DFT results

Crystal, Symmetry, Case, Functional, Average volume per atom [Å³/atom], measured
monoclinic barium disulfide, "C2/c, No. 15", (001) plane strained biaxially by +2%, PBEsol, 29, unstrained BaS2 (C2/c): volume = 29.04 Å³/atom (diffraction)
rhombohedral PbSiP2, "R3m, No. 160", -, PET-MAD-S 1.6+D3(BJ) (machine-learned potential), 27, -